{"formula": "fluorite-type CoSi2", "sg": "Fm-3m", "xc": "the RPA on the bulk modulus (on r2SCAN's orbitals)", "bulk modulus by the RPA [GPa]": 184, "observed": "CoSi2 (Fm-3m): bulk modulus = 158 GPa (298 K, 660 A film on Si(100), from fitted C11 and C12, Brillouin scattering)"}
{"formula": "TiO₂-II", "xc": "the RPA on the bulk modulus (on r2SCAN's orbitals)", "bulk modulus by the RPA [GPa]": 232, "observed": "bulk modulus = 258 GPa (powder)"}